Simulation summary

We ran GGA-PBEsol on ordered In0.2Ga0.8As in I-4m2 ((110) plane strained biaxially by -3%) (remark: doubtful: the gap is so narrow that the bands may be inverted) and found that its electron effective mass is 0.02 m_e. We ran GGA-PBE on Na1 S1 in Pm-3m (at p = 6 GPa) and found that its mean atomic volume is 17.3 Å3/atom. Experiment gives Na1 S1 (R-3m) at ambient pressure a volume of 26.23 Å³/atom (diffraction). We ran GGA-PBE on Ba2Hf2O5S in I4/mmm (-1.5% uniaxial strain along [110]) and found that its mean lateral strain ε_lat is 0.377 %. We ran r2SCAN meta-GGA on Hf1 Mo1 P2 in P-3m1 (under uniaxial strain of +3.6% in the [11-20] direction, other dimensions fixed) and found that its mean density of states in a window of roughly ±0.2 eV centred on EF is 0.421 states/eV per atom. We ran r2SCAN+rVV10 on Al1 N3 Sc2 in Immm ((001) plane strained biaxially by -1.5%) and found that its mh* (harmonic average over directions) is 0.399 m_e, its strain-induced change in total energy is 8.081 meV/atom and its average in-plane stress (tensile positive) is -8.276 GPa. We ran GGA-PBEsol on Ag1 Cs1 O1 in I4/mmm (initial structure: I4/mmm) and found that its lowest Γ-point phonon frequency excluding acoustic modes (imaginary reported as negative) is 34.33 cm-1, its average ε∞ is 4.013 and its directionally averaged long-wavelength refractive index is 2.003. We ran revPBE on a 2D form of Mo1 Se2 and found that its ionization potential is 5.25 eV. When In1 Sb1 Se2 Te1 in R3m is calculated with DFT-LDA (remark: without LO-TO splitting), the ω_max(Γ) is 189 cm-1.